With GGA-PBE, we obtain for Mo_Mn in BaMn2Sb2 in I4/mmm (25% Mo) (remark: not the ground state) an electronic DOS in a window of about ±0.4 eV centered on the Fermi energy of 0.684 states/eV per atom, a spin polarisation of the electronic states near the Fermi level of -22.32 %, a total magnetization of the cell of 9.915 μB and a maximum atom-resolved spin moment of 3.502 μB.
With HSE06@PBE, we obtain for the GaAlAs2 (010) surface in Cm (10.0 Å film) an ionization energy of 5.66 eV.
With GGA-PBEsol, we obtain for In2AlGaAs3Sb in Pm an enthalpy of formation of -0.19 eV/atom.
With optB86b-vdW, we obtain for Hf2CN in P4/mmm an electronic DOS in a window of about ±0.4 eV centered on the Fermi energy of 0.223 states/eV per atom and a ΔH_mix relative to HfN (Fm-3m) and HfC (Fm-3m) of -63.88 meV atom⁻¹.
Calculations on the AgCuO4 (110) surface in Imma (6.1 Å film) with GGA-PBEsol yield an average distance from each atom to its closest neighbor of 1.882 Å, a film thickness (nucleus to nucleus) of 4.814 Å and a minimum distance between any two atoms of 1.807 Å.
With PET-MAD-S 1.6 (machine-learned potential), we obtain for the (100) surface of WMoGe2Si2 in C2/m (8.1 Å film) a surface energy γ of 1.64 J/m².
With LDA, we obtain for NiAg in P-6m2 (remark: doubtful) an electronic DOS in a window of about ±0.2 eV centered on the Fermi energy of 1.241 states/eV per atom, an average v_F of 2.547 10⁵ m/s and a maximum atom-resolved spin moment of 0.315 μB.
Calculations on the RbO3Cl (11-20) surface in R3m (9.1 Å film) with GGA-PBE yield a surface energy γ of 0.11 J/m².
In experiments on GeO2 (P3221), the volume is 13.54 Å³/atom (298 K, diffraction). With rigid-ion Morse (force field), we obtain for alpha-quartz germanium oxide a cell volume per atom of 16.6 Å³ per atom.
With LAK, we obtain for the In2AlSb3 (100) surface in I-4m2 (9.1 Å film) an ionization energy of 4.79 eV.
Calculations on W2MoSi6 in C222 with HSE yield a calculated minimum direct band gap of 1.002 eV.
Calculations on an atomically thin sheet of indium(II) telluride in P-6m2 (2 layers) with LDA (remark: doubtful) yield an E_vac − E_CBM of 4.09 eV.